Computed values

We ran DFT (PBEsol) on Al1 In2 Sb3 (space group P3m1) and found that its average volume per atom is 32.8 Å^3/atom. When a 2D form of Se3 Te3 Ti2 W1 is calculated with DFT (PBE) (remark: doubtful: the cell and its end members may not have kept one structure), the alloy formation energy referenced to the corresponding TiSeTe and WSeTe sheets is 54.99 meV/atom. When In1 La2 Ni2(101) surface (space group P4/mbm) (slab thickness = 3.5 Å) is calculated with DFT (r2SCAN), the WF is 2.50 eV. When a sheet of CuSnO2 (space group P4mm) (1 layer) is calculated with PBE+D3(BJ), the WF is 5.06 eV. We ran DFT (PBEsol) on the neutral point defect Te_{Se} (site 2 of 2) in Cd2 Se1 Te1 (space group P2) (pure-element reservoirs, 24-atom supercell) (remark: doubtful: it relaxed to a cell whose proportions differ from the given one's by over 8%) and found that its defect formation enthalpy ΔHf is 0.40 eV. When Mg5 O6 Zn1 (space group C2/m) is calculated with DFT (PBE), the a is 15.66 Å, the cell length b is 3.016 Å, the lattice parameter c is 5.219 Å and the conventional-cell β is 109.5 deg. We ran DFT (PBE) on a (11-20) film of AuAg (about 9 Å thick ({110} on the underlying cubic axes), with Li for the outermost Ag) and found that its average nearest-neighbour interatomic distance is 2.822 Å, its separation of the outermost nuclei along the surface normal is 7.328 Å and its distance from a substituent to the closest unsubstituted atom of the slab is 2.851 Å. When Cd1 Mg1 S1 Se1(112̄0) surface (space group R3m) (slab thickness = 4.2 Å) is calculated with DFT (PBEsol), the average nearest-neighbour interatomic distance is 2.428 Å, the separation of the film's two opposite outermost atomic planes is 2.600 Å and the shortest nearest-neighbor distance is 2.387 Å. We ran PBE+D3(BJ) on a neutral S vacancy in WSSe (space group P-6m2) (24-atom cell) and found that its calculated width of the largest electronic gap close to EF is 0.234 eV and its calculated HOMO-LUMO gap is 0.234 eV. In the lab, WSSe (P3m1) shows an optical gap of 1.9 eV (film, 1 layer, 0 K, photoluminescence). We ran r²SCAN+D3(BJ) on a 2D form of S1 Se3 Zr2 (space group Cm) (1 ML) and found that its conduction band minimum below the vacuum level is 5.17 eV. When vanadium at the Ti position in Hf1 O4 Ti1 (space group I4̄m2) (on 1 of 5 sublattice sites) is calculated with WC (remark: doubtful: it includes the strain energy of another functional's geometry), the substitution energy E_sub is 2.73 eV. We ran DFT (PBEsol) on As1 In3 P1 Sb1(010) surface (space group Imm2) (slab thickness = 6.5 Å) and found that its conduction band minimum below the vacuum level is 4.59 eV. We ran DFT (r2SCAN) on Cu3 In1 O2(0001) surface (space group R3̄m) (slab thickness = 6.5 Å) and found that its calculated energy band gap is 1.05 eV. We ran DFT (PBE) on CsCl-type LiPd (space group Pm3̄m) and found that its electronic DOS in a window of about ±0.2 eV centered on the Fermi energy is 0.354 states/eV per atom and its Fermi velocity averaged over the Fermi surface is 7.352 10⁵ m/s. When Cd2 O7 V2(110) surface (space group C2/m) (slab thickness = 11.1 Å) is calculated with DFT (r2SCAN), the IP is 7.52 eV. We ran DFT-LDA on Al2 As1 P1(112̄0) surface (space group R3m) (slab thickness = 7.9 Å) and found that its IP is 5.73 eV. We ran DFT (PBEsol) on the neutral point defect V_{Ge} (site 4 of 5) in Ge5 Si2 Sn1 (space group P3m1) (32-atom supercell) and found that its electronic DOS in a window of about ±0.4 eV centered on the Fermi energy is 0.210 states/eV per atom. When Cd1 Mo1 O8 W1 Zn1 (space group P2) is calculated with DFT (PBEsol), the average volume per atom is 11.7 Å^3/atom. When B6 Co21 Mn2 (space group Fm3̄m) is calculated with DFT (PBEsol), the a is 10.27 Å. We ran r²SCAN+D3(BJ) on a 2D form of S1 Se1 Ta1 (space group P2₁/m) (5 layers thick) and found that its WF is 4.99 eV. We ran DFT (r2SCAN) on Rh1 Ru4 (space group P6₃/mmc) and found that its electronic DOS in a window of about ±0.4 eV centered on the Fermi energy is 0.931 states/eV per atom. We ran PBE+D3(BJ) on Pt1 S4 Sn1 (space group P2/m) and found that its calculated Eg^dir is 1.116 eV. When diamond cubic Si(111) surface (space group Fd3̄m) (6.3 Å thick hydrogen-passivated film) is calculated with DFT (PBEsol), the IP is 4.89 eV. We ran DFT (PBE) on the (10-10) surface of Pb2SnSeTe2 (space group P-3m1) (7.8 Å film) and found that its average nearest-neighbour interatomic distance is 2.976 Å, its separation of the film's two opposite outermost atomic planes is 7.274 Å and its shortest nearest-neighbor distance is 2.860 Å.